Ga₂W (Cmcm, no. 63) by HSE12s => DOS within ~0.2 eV of E_F 0.163 states/eV per atom, G_VRH 120.0 GPa, polycrystalline Young's modulus (Hill) 295.4 GPa, Hill-averaged Poisson ratio 0.231, longitudinal wave velocity of the polycrystalline aggregate 5.368 km s⁻¹, polycrystalline shear wave velocity 3.176 km s⁻¹
AlFe (Imma, no. 74) by r²SCAN => DOS within ~0.2 eV of E_F 0.551 states/eV per atom, average Fermi velocity 3.979 10⁵ m/s, spin polarization near the Fermi level -52.33 %, maximum site-projected spin moment 2.416 μB; vs lab value: AlFe (Pm-3m): ordered moment = 0 μB (for Fe)